First-principles data

Crystal; Space group; Case; Functional; Result; observed
YSc6InN8; C2/m; +1.5% biaxial strain in the (001) plane; DFT-PBEsol; "lattice constant a 10.34 Å; lattice constant b 4.631 Å; lattice constant c 9.022 Å; density 5.045 g/cm³; mean distance to the nearest neighbour 2.233 Å; shortest distance from Y to its first shell of neighbours 2.279 Å"; -
SnSi2Ge3; Imm2; -1.2% biaxial strain in the (001) plane; DFT-PBE; "lattice constant a 4.046 Å; lattice constant b 12.14 Å; lattice constant c 5.861 Å; density 4.532 g/cm³; mean distance to the nearest neighbour 2.451 Å; shortest distance from Sn to its first shell of neighbours 2.617 Å"; -
hafnium nitride (HfN); P63/mmc; biaxial ε∥ = -0.5%, (0001) plane; DFT-PBEsol; "lattice constant a 3.115 Å; lattice constant c 5.413 Å; density 14.05 g/cm³; mean distance to the nearest neighbour 2.251 Å; shortest distance from Hf to its first shell of neighbours 2.251 Å; longest distance from Hf to its first shell of neighbours 2.251 Å"; unstrained HfN (cubic, Fm-3m): density 13.9 g/cm³
CdTeMoO6; P-421m; biaxial ε∥ = -1.2%, (001) plane; PBE+D3(BJ); "lattice constant a 5.234 Å; lattice constant c 9.160 Å; density 5.717 g/cm³; mean distance to the nearest neighbour 1.876 Å; shortest distance from Te to its first shell of neighbours 1.917 Å; longest distance from Te to its first shell of neighbours 2.135 Å"; "unstrained CdTeMoO6 (tetragonal, P-421m): density 5.682 g/cm³ (calculated from X-ray cell); unstrained CdTeMoO6 (P-421m): a = 5.286, c = 9.066 Å (293 K, diffraction)"
tungsten titanium oxide (WTiO4); I-4m2; at 10 GPa; DFT-PBEsol; "lattice constant a 3.864 Å; lattice constant c 8.273 Å; density 7.951 g/cm³; mean distance to the nearest neighbour 1.932 Å; shortest distance from Ti to its first shell of neighbours 1.932 Å; longest distance from Ti to its first shell of neighbours 2.062 Å"; -
ZrSi2N4; R3m; biaxial ε∥ = +3.6%, (0001) plane; DFT-PBEsol; "lattice constant a 5.931 Å; lattice constant c 14.40 Å; density 4.621 g/cm³; mean distance to the nearest neighbour 1.882 Å; shortest distance from N to its first shell of neighbours 1.785 Å; longest distance from N to its first shell of neighbours 2.175 Å"; -
Nd-Fe-Ga-Al compound NdFeGaAl3; Pmma; -; DFT-PBE; "lattice constant a 7.681 Å; lattice constant b 4.052 Å; lattice constant c 6.917 Å"; -
ZrMoSe4; -; sheet; DFT-PBEsol; "lattice constant a 3.428 Å; lattice constant b 6.007 Å; mean distance to the nearest neighbour 2.568 Å; height between the outermost atoms 3.475 Å; shortest distance from Zr to its first shell of neighbours 2.635 Å; longest distance from Zr to its first shell of neighbours 2.719 Å"; -
hafnium ruthenium molybdenum nitride (HfRuMoN3); I4mm; -; DFT-PBEsol; "lattice constant a 3.123 Å; lattice constant c 13.09 Å; density 10.87 g/cm³; mean distance to the nearest neighbour 2.030 Å"; -
CuSn4; Ccce; -1.5% biaxial strain in the (010) plane; DFT-PBEsol; "lattice constant a 6.195 Å; lattice constant c 6.186 Å"; -
Ru-Pt compound Ru4Pt; P-3m1; -; DFT-r2SCAN; "lattice constant a 2.716 Å; lattice constant c 21.80 Å; density 14.29 g/cm³; mean distance to the nearest neighbour 2.639 Å; shortest distance from Pt to its first shell of neighbours 2.716 Å; longest distance from Pt to its first shell of neighbours 2.901 Å"; -
AlBN2; P-6m2; -; PBE+D3(BJ); "lattice constant a 2.874 Å; lattice constant c 6.212 Å; density 2.460 g/cm³; mean distance to the nearest neighbour 1.659 Å"; -
rubidium niobium fluoride (RbNbF3); Pm-3m; -; DFT-PBE; "lattice constant a 4.356 Å; density 4.728 g/cm³; mean distance to the nearest neighbour 2.358 Å; shortest distance from Rb to its first shell of neighbours 3.080 Å; longest distance from Rb to its first shell of neighbours 3.080 Å"; -
yttrium scandium tantalum oxide (YScTa2O8); P2; biaxial ε∥ = +1.5%, (001) plane; DFT-PBEsol; "lattice constant a 5.035 Å; lattice constant b 5.735 Å; lattice constant c 5.117 Å; density 7.018 g/cm³; mean distance to the nearest neighbour 1.970 Å; shortest distance from Sc to its first shell of neighbours 2.105 Å"; -
Co-Ir compound CoIr; P4/nmm; P4/nmm-type order, 17% pairs of dissimilar atoms; DFT-PBE; "lattice constant a 2.700 Å; lattice constant c 14.09 Å; density 16.25 g/cm³; mean distance to the nearest neighbour 2.558 Å"; -
sodium tantalum nitride (NaTaN2); R-3m; -; DFT-PBEsol; "lattice constant a 3.111 Å; lattice constant c 16.92 Å; density 8.146 g/cm³; mean distance to the nearest neighbour 2.200 Å"; a = 3.13, c = 17.013 Å (293 K, powder X-ray diffraction)